Task: estimate the GLLB-SC result for cubic SrHfO3 (space group Pm-3m).
Answer: calculated smallest direct gap 7.082 eV
Measurements on SrHfO3 (Pnma) find a band gap of 6.1 eV (film, spectroscopic ellipsometry).

Task: estimate the HSE06@PBE result for Pb2CaI6 (space group P3m1) (+1.5% biaxial strain in the (0001) plane, other dimensions held).
Answer: calculated smallest direct gap 2.988 eV